First-principles data

DFT (r2SCAN) run on rhombohedral ordered In0.6Ga0.4P0.4As0.6 (space group R3m) finished: volume = 25.1 Å³/atom
MEAM (force field) run on trigonal Fe2Ni (space group P-3m1) finished: volume = 11.6 Å³/atom
PET-OMat-S+D3(BJ) (machine-learned potential) run on beta-GaN finished: volume = 11.5 Å³/atom [experiment: GaN (P63mc): volume 11.52 Å³/atom (diffraction)]
DFT (PBE) run on cubic Ga2LiRu (space group Fm-3m) finished: volume = 14.0 Å³/atom [experiment: volume 14.03 Å³/atom (diffraction)]
PBE+U run on Fe6NbPb4O16 (space group C2) finished: volume = 18.9 Å³/atom
DFT (PBE) run on hexagonal AlNW2 (space group P6_3/mmc) finished: volume = 13.0 Å³/atom
PET-OMAD-S (machine-learned potential) run on 2H-CuGaO2, (0001) in-plane biaxial strain of -1.5% finished: volume = 10.7 Å³/atom [experiment: unstrained CuGaO2 (R-3m): volume 11.32 Å³/atom (diffraction)]
PET-MAD-S 1.6 (machine-learned potential) run on monoclinic ordered TiW0.5Mo0.5Si2 (space group Pm), (001) in-plane biaxial strain of +3% (remark: doubtful: it relaxed to a cell whose proportions differ from the given one's by over 8%) finished: volume = 14.7 Å³/atom
DFT (PBE) run on monoclinic HfO2 (space group P2_1/c), (100) in-plane biaxial strain of +1.5% finished: volume = 12.1 Å³/atom [experiment: unstrained HfO2 (P21/c): volume 11.53 Å³/atom (diffraction)]
DFT (r2SCAN) run on Cu (space group Fm-3m) finished: volume = 11.5 Å³/atom [experiment: volume 11.81 Å³/atom (diffraction)]
WC run on trigonal C6HfNbTa4 (space group P3m1) finished: volume = 11.2 Å³/atom
DFT-LDA run on orthorhombic ordered Zr0.5Ti0.5Si (space group Pmm2), at 10 gigapascals finished: volume = 14.5 Å³/atom
DFT (PBE) run on monoclinic O5TaV (space group P2_1/m), (100) in-plane biaxial strain of -2% finished: volume = 13.0 Å³/atom [experiment: unstrained O5TaV (Pnma): volume 16.19 Å³/atom (diffraction)]
DFT (PBEsol) run on orthorhombic ordered Sn0.25Si0.75O2 (space group Cmmm) finished: volume = 8.9 Å³/atom
PBE+D3(BJ) run on orthorhombic ordered AuBr0.5I0.5 (space group Amm2), (010) in-plane biaxial strain of -2% finished: volume = 27.0 Å³/atom
PBE+D3 run on rhombohedral ordered In0.5AlGa0.5O3 (space group R3), (0001) in-plane biaxial strain of +1% finished: volume = 10.1 Å³/atom
PET-MAD-S 1.6 (machine-learned potential) run on T-CuLa2O4 (space group I4/mmm), (110) in-plane biaxial strain of +1.2% finished: volume = 13.5 Å³/atom [experiment: unstrained CuLa2O4 (Cmce): volume 13.63 Å³/atom (diffraction)]
PBEsol+D3(BJ) run on tetragonal As2Cd (space group I4_122), (001) in-plane biaxial strain of +2% finished: volume = 23.8 Å³/atom
PBE+D3(BJ) run on WMoSe4 (space group Pmmn), +0.5% uniaxial strain along [010] finished: volume = 19.9 Å³/atom
DFT (PBEsol) run on brannerite-type ZnV2O6 (space group C2/m), at 6 GPa finished: volume = 10.3 Å³/atom [experiment: ZnV2O6 (C2) at ambient pressure: volume 11.07 Å³/atom (diffraction)]
SevenNet-0 (machine-learned potential) run on monoclinic N6SnTi5 (space group C2/m) finished: volume = 10.2 Å³/atom
DFT (r2SCAN) run on tetragonal ordered Sr0.5Ca0.5TiO3 (space group P4/mmm) finished: volume = 11.7 Å³/atom
DFT (r2SCAN) run on rhombohedral C7Hf6Zr (space group R-3m) finished: volume = 12.5 Å³/atom
DFT (PBE) run on rhombohedral Al3N7Sc2Y2 (space group R-3m), (0001) in-plane biaxial strain of +2.4% finished: volume = 11.5 Å³/atom
GFN1-xTB (tight binding) run on Ge7Si (space group C2/m), +0.5% biaxial strain in the (001) plane finished: volume = 24.2 Å³/atom
DFT (PBEsol) run on monoclinic C5GePb5Sn (space group Cm), (001) in-plane biaxial strain of +1% finished: volume = 20.1 Å³/atom
PET-OMat-S (machine-learned potential) run on tetragonal Co2NiSi6 (space group I4/mmm) finished: volume = 12.9 Å³/atom
DFT-LDA run on monoclinic As2Se3 (space group C2/m), (100) in-plane biaxial strain of +3% finished: volume = 23.1 Å³/atom [experiment: unstrained As2Se3 (C2/m): volume 23.13 Å³/atom (diffraction)]
PET-OMAD-S (machine-learned potential) run on tetragonal ordered In1.5Ga0.5NAs (space group P-4m2) finished: volume = 20.0 Å³/atom
r2SCAN+D4 run on rhombohedral Be4CdS3Se2 (space group R3m) finished: volume = 17.4 Å³/atom
SevenNet-0 (machine-learned potential) run on monoclinic FeMnNi (space group Cm) finished: volume = 10.6 Å³/atom
DFT (r2SCAN) run on CsCl-type AuCs, at 8 gigapascals finished: volume = 29.7 Å³/atom [experiment: AuCs (Pm-3m) at ambient pressure: volume 38.60 Å³/atom (293 K, diffraction)]